DFT results

Within GGA-PBEsol, a (10$\bar{1}$0) slab of Al$_6$SbP$_2$As$_3$ (P31m) (thickness t = 12.0 Å) is found to have an electron affinity (EA) of 3.91 eV.
Within GGA-PBE, a (100) slab of ordered PdTe$_{0.5}$Se$_{1.5}$ (P2$_1$) (thickness t = 18.2 Å) is found to have an E$_{vac}$ − E$_{VBM}$ of 4.73 eV.
Within SevenNet-0+D3(BJ) (machine-learned potential), W$_2$Mo$_2$S$_7$Se (P3m1) is found to have a formation energy per atom of -0.99 eV/atom.
S substituting for N (next to 1 Mo and 2 W) in WMo2AlN4 (P1) (1 in 12) was studied in GGA-PBE, where its ΔE$_{sub}$ equals -1.15 eV.
The $\mathrm{N_{C}}$ defect (next to 2 Mo, 1 Nb and 3 Zr) in Zr$_2$NbMoC$_4$ (P$\bar{1}$) (sublattice concentration 1/16) was studied in PET-OMAD-S (machine-learned potential), where its ΔE$_{sub}$ equals -1.69 eV.
Within MACE-MPA-0+D3(BJ) (machine-learned potential), a 2D sheet of ordered Hf$_{0.5}$Zr$_{0.5}$S$_2$ (C2/m) (4-layer slab) is found to have a cleavage energy of 0.41 J m-2.
A 2D sheet of Ge$_2$CO$_2$ (I$\bar{4}$m2) (3-layer slab) was studied in PBEsol+D3(BJ) (remark: doubtful), where its harmonic mean of the directional hole effective masses equals 0.515 m_e.
A (010) slab of Ga$_3$PAs$_2$ (Imm2) (thickness t = 6.0 Å) was studied in HSE, where its E$_{vac}$ − E$_{VBM}$ equals 5.63 eV.
Within GGA-PBEsol, a (101) slab of Na$_2$Au (I4/mcm) (thickness t = 8.8 Å) is found to have a specific surface energy of 0.41 J m-2.
The (11-20) surface of GeSiCSn (R3m) (3.8 Å film) was studied in GGA-PBE, where its E$_{vac}$ − E$_{VBM}$ equals 4.85 eV.
In4Se3S (R3m) was studied in r²SCAN+rVV10, where its formation energy per atom equals -0.67 eV/atom.
Within PET-MAD-S 1.6+D3(BJ) (machine-learned potential), Mo$_3$Se$_2$S$_4$ (P1) is found to have a formation energy per atom of -0.97 eV/atom.
A (110) slab of LiAgTe (F$\bar{4}$3m) (thickness t = 4.6 Å) was studied in PBE+D3(BJ), where its E$_{vac}$ − E$_{VBM}$ equals 4.42 eV.
The (110) surface of Sr2InPO6 (Fm-3m) (8.2 Å film) was studied in GGA-PBEsol, where its specific surface energy equals 1.66 J m-2.
A (010) slab of AuAlS$_3$ (Cc) (thickness t = 5.6 Å) was studied in GGA-PBEsol, where its electron affinity (EA) equals 5.04 eV.
SrPbTi$_2$O$_6$ (Fm$\bar{3}$m) was studied in MACE-MPA-0 (machine-learned potential), where its formation energy per atom equals -2.88 eV/atom.
Within DFT-LDA, the (11-20) surface of V2MnCoSb2 (R3m) (6.2 Å film) (remark: doubtful) is found to have a theoretical E$_g$ of 0.00 eV.
A sheet of NaLiNb2Br12 (Pc) (2 layers) was studied in HSE06@PBE, where its theoretical E$_g$ equals 2.78 eV.
A 2D sheet of ordered Al$_{0.5}$Ga$_{0.5}$Cl$_3$ was studied in GGA-PBEsol, where its theoretical widest band gap in the vicinity of the Fermi level equals 3.979 eV and its theoretical HOMO-LUMO gap equals 3.979 eV.
Within rigid-ion Morse (force field), a (001) slab of barium orthostannate (Ba$_2$SnO$_4$) (I4/mmm) (thickness t = 13.4 Å) is found to have a specific surface energy of 0.62 J m-2.
Fe$_4$Co$_6$Mn$_5$Ni (Fmmm) was studied in GGA-PBE (remark: doubtful), where its volume equals 11.1 A^3/atom.
Within GGA-PBE, the $\mathrm{Va_{Sb}}^{0}$ defect in ordered AlP$_{0.5}$Sb$_{0.5}$ (P$\bar{4}$m2) (32-atom supercell) is found to have an average outward displacement of the defect's nearest neighbors of -0.431 Å and a maximum host-atom displacement of 0.648 Å.
A (010) slab of Na$_6$ZnSn$_2$ (C2/m) (thickness t = 10.9 Å) was studied in GGA-PBEsol, where its specific surface energy equals 0.40 J m-2.
The (100) surface of CoNiSi2 (P21) (4.4 Å film) was studied in r²SCAN, where its DOS near E$_F$ (about ±0.2 eV) equals 0.543 states/eV per atom.
Within GGA-PBEsol, the (010) surface of monoclinic Cu2GeS3 (Cc) (11.1 Å film) is found to have a theoretical minimum vertical band gap of 0.455 eV. Experiment gives bulk Cu2GeS3 (Cc) a band gap of 1.59 eV (exciton photoluminescence).
Within GGA-PBE, Pt2NiCuAl4 (C2) is found to have an a-axis lattice constant of 5.963 Å, a b-axis length of 11.81 Å and a c of 3.129 Å.
The (11-20) surface of MgS2 (R-3m) (7.9 Å film) was studied in r²SCAN, where its E$_{vac}$ − E$_{VBM}$ equals 5.44 eV.
Within r²SCAN, N substituting for O (next to 2 Ca and 2 Zn) in CaZn3O4 (Amm2) (6.25% N) (remark: doubtful) is found to have a largest local spin magnetic moment μ$_{spin}$ of 0.590 μ_B.
Within r²SCAN, the (11-20) surface of Cd3Hg2S4Se (R3m) (4.2 Å film) (remark: doubtful: it includes the strain energy of another functional's geometry) is found to have a specific surface energy of 0.28 J m-2.
A 2D sheet of niobium diselenide (NbSe$_2$) (P6$_3$/mmc) (2-layer slab) was studied in PBE+D3(BJ), where its average nearest-neighbor distance ⟨d$_{NN}$⟩ equals 2.596 Å, its height difference Δz between the highest and lowest atoms equals 9.460 Å and its mean layer spacing equals 6.089 Å.
The $\mathrm{Cd_{In}}$ defect in AgZn$_2$InSe$_4$ (P1) (sublattice concentration 1/4) was studied in GGA-PBE, where its theoretical HOMO-LUMO gap equals 0.000 eV.
Within rSCAN, a (0001) slab of hexagonal-diamond germanium (d$_{slab}$ = 13.4 Å, hydrogen termination) (remark: doubtful: it includes the strain energy of another functional's geometry) is found to have an E$_{surf}$ with the bulk solid and H$_2$ molecules as reference states of 0.257 J m-2.